DFT results

ZrTaNb₄N₆ (P3m1, no. 156), external pressure of 10 GPa | GGA-PBE | volume 10.7 Å³ per atom
SiGe (P3m1), +2% biaxial strain in the (10-10) plane, other dimensions held | GFN1-xTB (tight binding) | lowest optical phonon at the zone centre (negative if imaginary) 58.31 cm⁻¹
MgNa2SnSe4 (C2/m) | PET-OMAD-S (machine-learned potential) (remark: without LO-TO splitting) | highest zone-center phonon 265 cm⁻¹
rhombohedral perovskite CsGeBr₃, shear strain of +1.5% between the [0001] and [112̄0] directions | r2SCAN+D3(BJ) | hole mass (harmonic mean over directions) 0.065 m_e
PbSn₉ (C2, no. 5), external pressure of 4 GPa | PBE+D3(BJ) | volume 26.5 Å³ per atom
InPS₄ (I4̄, no. 82) | r²SCAN | hole mass (harmonic mean over directions) 0.874 m_e
LiNaO (P4/nmm, no. 129), biaxial ε_∥ = -0.8%, (001) plane | GGA-PBEsol | energy relative to the unstrained cell 0.627 meV/atom | mean in-plane stress, positive in tension -0.976 GPa
Ga₃AlN₄ (P3m1, no. 156), biaxially strained by +3% in the (0001) plane, cell otherwise fixed | r²SCAN | energy relative to the unstrained cell 29.61 meV/atom | mean in-plane stress, positive in tension 13.29 GPa
B1 InAs | GGA-PBE | formation energy -0.05 eV per atom; vs measured: InAs (F-43m): formation enthalpy -58.6 kJ/mol (298 K)
ZrSiC2 (P3m1) | PET-OMat-S (machine-learned potential) (remark: without LO-TO splitting) | highest zone-center phonon 810 cm⁻¹
Hf₃V₂CN₄ (R3̄m, no. 166) | PET-OMat-S (machine-learned potential) | elastic constant C44 143.3 GPa | Poisson's ratio (Hill average) 0.261 | longitudinal speed of sound in a polycrystal 6.206 km/s | transverse speed of sound in a polycrystal 3.531 km/s | elastic Debye temperature 530.7 K
RbNaH₂O₂ (Pm, no. 6) | SevenNet-l3i5+D3(BJ) (machine-learned potential) | formation energy -1.32 eV per atom
TiMo₆ (Fmmm, no. 69), biaxially strained by -2.4% in the (010) plane, cell otherwise fixed | GGA-PBEsol (remark: doubtful) | energy relative to the unstrained cell 34.55 meV/atom
Ge₄SSe₃ (Cm, no. 8) | HSE06@PBE (remark: doubtful: the k-points may have missed a band edge, or a crossing of bands) | calculated band gap 1.43 eV; vs measured: GeS0.25Se0.75 (alloy, Pnma): band gap 1.27 eV (nanostructure, diffuse reflectance)
InGa₂N₂As (Cm, no. 8) | GGA-PBEsol | density of states within about 0.2 eV of the Fermi level 0.050 states/eV per atom
NiAs-type BiNi (P63/mmc) | GGA-PBE | density of states within about 0.2 eV of the Fermi level 0.659 states/eV per atom | mean Fermi velocity 5.902 10⁵ m/s | Drude plasma energy (mean over directions) 6.329 eV | Drude plasma energy (in the basal plane) 6.648 eV | Drude plasma energy (along c) 5.636 eV | resistivity times mean free path, ρλ (mean over directions) 8.880 10⁻¹⁶ Ω m²
CoMo2 (Fmmm) | MACE-MPA-0 (machine-learned potential) | lowest optical phonon at the zone centre (negative if imaginary) 96.89 cm⁻¹
Ni₄GeSi₃ (P2₁, no. 4) | optB88-vdW | density of states within about 0.4 eV of the Fermi level 0.320 states/eV per atom
NaSbF₆ (Fm3̄m, no. 225) | GGA-PBEsol | static dielectric constant 3.5
MgZnO₂ (Pmc2₁, no. 26) | PET-OMat-S (machine-learned potential) | volume 12.3 Å³ per atom
InGaO₃ (R3̄, no. 148), biaxial ε_∥ = -0.8%, (0001) plane | GGA-PBEsol | hole mass (harmonic mean over directions) 1.566 m_e | energy relative to the unstrained cell 1.853 meV/atom | mean in-plane stress, positive in tension -3.062 GPa
MnFe₃ (Pmm2, no. 25) | PET-OMat-S (machine-learned potential) (remark: without LO-TO splitting) | highest zone-center phonon 285 cm⁻¹
Hf₃Ru₃BiAsP (P6̄, no. 174), external pressure of 10 GPa | PET-OMat-S (machine-learned potential) | volume 16.4 Å³ per atom
Fe₂Se₃O₉ (P6₃/m, no. 176), +3% uniaxial deformation along [0001] | GGA-PBEsol (remark: not the ground state; doubtful) | hole mass (harmonic mean over directions) 3.198 m_e